First-principles data

When bytízite (Cu₃SbSe₃) is calculated with r²SCAN+rVV10, the bulk elastic modulus is 61 GPa.
When NaNbO3 (Pmc21) is calculated with hybrid DFT (HSE06), the calculated smallest valence-to-conduction band separation at the same k-point is 3.84 eV. Experiment gives it an optical gap of 3.52 eV (orthorhombic, powder, diffuse reflectance Tauc plot).
We ran DFT (r2SCAN) on Th5Mn2Fe4Si6 (I4mm) and found that its net magnetization is 0.00 Bohr magnetons per atom.
When KOTe₂Ti₂ (P4/mmm, no. 123) is calculated with DFT (r2SCAN), the mean atomic volume is 23.7 Å^3/atom.
When MgZnGe2P4 (I-4) is calculated with HSEsol, the calculated smallest valence-to-conduction band separation at the same k-point is 1.95 eV, the mass per unit volume is 3.61 g/cm^3 and the decomposition energy (negative if stable) is 22 meV/atom.
We ran hybrid DFT (HSE06) on Be3H4Cl2 (P1) and found that its calculated band gap is 6.43 eV.
We ran DFT (PBE) on BaCdS₄Ti (I4̄, no. 82) and found that its net magnetization is 0.00 Bohr magnetons per atom.
We ran DFT (r2SCAN) on Hf₂Ni₂Sn (P4/mbm, no. 127) and found that its heat of formation is -0.57 eV/atom.
When Br₅Hg₃I (Cc, no. 9) is calculated with r²SCAN+rVV10, the mean atomic volume is 32.6 Å^3/atom.
We ran hybrid DFT (HSE06) on BiBr₆Cs₂Ga (Fm3̄m, no. 225) and found that its calculated band gap is 1.19 eV.
We ran DFT (r2SCAN) on EuCu2Ge2 (I4/mmm) and found that its calculated band gap is 0.00 eV.
We ran DFT (r2SCAN) on Lu2OsO5 (C2/m) and found that its mean atomic volume is 12.6 Å^3/atom.
When Li12O5N2 (Pmmm) is calculated with DFT (r2SCAN), the heat of formation is -1.58 eV/atom.
We ran r²SCANh on CsLuO₂ (P4/nmm, no. 129) and found that its heat of formation is -2.84 eV/atom.
We ran r²SCANh on Lu2MgTiO6 (Ibca) and found that its mean atomic volume is 12.1 Å^3/atom.
When barium cuprate (Pnma, no. 62) is calculated with DFT (PBEsol), the net magnetization is 0.00 Bohr magnetons per atom.
When Cu₂Ga₂S₅Zn (C2, no. 5) is calculated with hybrid DFT (HSE06), the calculated smallest valence-to-conduction band separation at the same k-point is 2.16 eV.
We ran DFT (r2SCAN) on CMg₂O₄ (Fd3̄m, no. 227) and found that its mean atomic volume is 8.1 Å^3/atom.
We ran r²SCAN+rVV10 on IO3 (C2/m) and found that its mass per unit volume is 5.26 g/cm^3, its decomposition energy (negative if stable) is 128 meV/atom and its cohesion energy is 2.63 eV/atom.
When LiNaRb₂Te₂ (P4̄m2, no. 115) is calculated with r²SCAN+rVV10, the heat of formation is -1.21 eV/atom.
When FeNi₂O₆Ta (R3, no. 146) is calculated with r²SCAN+rVV10, the heat of formation is -2.01 eV/atom.
When FO₇Ta₃ (Cmmm, no. 65) is calculated with DFT (r2SCAN), the heat of formation is -3.10 eV/atom.
When C₂CsN₂RbS₂ (P1, no. 1) is calculated with DFT (r2SCAN), the Debye-averaged speed of sound is 1.48 km/s, the maximum speed of sound in any direction is 3.87 km/s, the minimum sound velocity over all directions is 0.80 km/s, the Z_ac (polycrystalline) is 7.0 MRayl and the Cahill's glass limit of the phonon thermal conductivity at 300 K is 0.34 W m⁻¹ K⁻¹.
We ran r²SCAN+U+rVV10 fit to orders on vanadium(II) chloride (Pnn2, no. 34) (transition: Néel) and found that its θ_CW (fit to energies of magnetic configurations) is -447 K, its spin-wave bandwidth from exchange constants fitted to magnetic orderings is 114 meV and its spin-wave speed c from a spin model fitted to the energies of magnetic orderings is 17.8 km/s. In the lab, VCl2 (CdI2 type, P-3m1) shows a Curie-Weiss temperature of -437 K (magnetic susceptibility).
We ran r²SCANh on CaLu2HfO6 (P-1) and found that its calculated band gap is 6.29 eV.
We ran DFT (r2SCAN) on YbCuGa3 (C2/m) and found that its mean atomic volume is 17.8 Å^3/atom. Measurements on it find a volume of 18.91 Å³/atom (296 K, diffraction).
When F₆MoV (Fm3̄m, no. 225) is calculated with r²SCAN+U, the maximum magnetic moment on an individual atom is 1.74 μ_B, the magnetization is 0.09 T and the lowest energy among non-FM spin configurations, referenced to FM is -39 meV per magnetic atom.
We ran DFT (PBE) on NiPtS₂ (P4₂/m, no. 84) and found that its net magnetization is 0.00 Bohr magnetons per atom.
When lutetium carbodiimide (P6/mmm, no. 191) is calculated with DFT (PBE), the mean atomic volume is 17.1 Å^3/atom. Experiment gives Lu2(CN2)3 (R32) a volume of 15.16 Å³/atom (293 K, diffraction).
When titanyl sulfate (P4/nmm, no. 129) (ISPIN = 1) is calculated with r²SCAN+U, the mass per unit volume is 3.27 g/cm^3. In experiments on TiO(SO4) (orthorhombic, Pmn21), the density is 2.96 g/cm³.
We ran HSE06+D3 on bismuth zinc titanate (I4mm, no. 107) and found that its mean atomic volume is 12.8 Å^3/atom.
We ran DFT (r2SCAN) on Ir₂RbSi₂ (I4/mmm, no. 139) and found that its mean atomic volume is 21.8 Å^3/atom.